According to r2SCAN meta-GGA, Mg₁₃Ni₂Pb₂ (Immm, No. 71) has a density of 3.88 g/cm³, an energy above competing phases of 56 meV/atom, a cohesive energy of 2.24 eV/atom and a states at Fermi level of 0.42 per eV per atom.
According to r2SCAN meta-GGA, La₅Ge₃C (P6₃/mcm, No. 193) has a volume of 27.4 Å³/atom.
According to r2SCAN meta-GGA, Gd5Mg2Ag10Cd3 (I4/mmm) has a formation energy of -0.26 eV/atom.
According to HSE06+D3, rhombohedral Bi2Se3 (R-3m) has a net magnetic moment of 0.00 μB/atom.
At the r2SCAN meta-GGA level, Ca₂Ti₅O₁₂ (C2/m, No. 12) shows a computed band gap of 3.15 eV.
At the r2SCAN+rVV10 level, SrAuCl (Pnma, No. 62) shows a bulk modulus of 41 GPa.
At the r2SCAN meta-GGA level, Y3MgH4 (P4/mmm) (remark: the crystal is unstable) shows an energy to give off H2 of 2.34 eV per molecule.
At the r2SCAN+rVV10 level, K₂CaSe₂ (P-3m1, No. 164) shows a net magnetic moment of 0.00 μB/atom.
According to r2SCAN meta-GGA, Ir3Hg2Zn (P4/mmm) has a density of 18.21 g/cm³, an energy above competing phases of 446 meV/atom, a cohesive energy of 3.59 eV/atom and a states at Fermi level of 0.72 per eV per atom.
According to r2SCAN+U, CaNiMnO₅ (P-1, No. 2) has a net magnetic moment of 0.00 μB/atom.
According to r2SCAN+rVV10, AgHgPd₂Te₂ (P4mm, No. 99) has a shear modulus of 18 GPa and a Young's modulus of 51 GPa.
According to r2SCAN+U, FePdIr₂O₆ (Cmmm, No. 65) has a volume of 11.2 Å³/atom.
At the r2SCAN meta-GGA level, LiBe₆H₁₃ (P2₁, No. 4) shows a formation energy of -0.12 eV/atom.
At the r2SCAN meta-GGA level, Co₇Mn₂Se₈ (R3m, No. 160) shows a largest atomic moment of 4.33 μB, a magnetisation of 0.10 T, a size of the spin polarisation at Fermi level of 100 % and a lead of parallel spins over the best other order of -138.6 meV per magnetic atom.
At the r2SCAN+rVV10 level, TlInAl₂Te₄ (I422, No. 97) shows a density of 5.99 g/cm³ and a cohesive energy of 3.31 eV/atom.
According to r2SCAN+U, Mg₂MnO₃ (P-3m1, No. 164) has a computed band gap of 3.10 eV.
At the r2SCAN meta-GGA level, VFeRh (I4mm, No. 107) shows a volume of 13.2 Å³/atom.
According to HSE06 hybrid DFT, Ni2VO4 (P2/m) has a computed band gap of 1.94 eV.
At the r2SCAN+rVV10 level, Ba₂CuF₆ (Cmce, No. 64) shows a net magnetic moment of 0.11 μB/atom.
At the r2SCAN+U level, AlWO₄ (C2/m, No. 12) shows a volume of 9.9 Å³/atom. Measurements on it find a volume of 9.78 Å³/atom (diffraction).
At the DFT (PBE) level, BaMnSb₂ (P4/nmm, No. 129) shows a density of 5.93 g/cm³, an energy above competing phases of 17 meV/atom, a cohesive energy of 3.34 eV/atom and a states at Fermi level of 0.11 per eV per atom.
At the HSE06 hybrid DFT level, CuSiAsSe (Pmn2₁, No. 31) shows a computed least direct gap of 0.89 eV.
At the PBE0 level, TlLu(CO3)2 (P21/m) shows a computed least direct gap of 6.12 eV, a density of 5.44 g/cm³ and an energy above competing phases of 29 meV/atom.
At the r2SCAN meta-GGA level, PbHg₂CdF₆ (P4/nmm, No. 129) shows a computed band gap of 2.38 eV.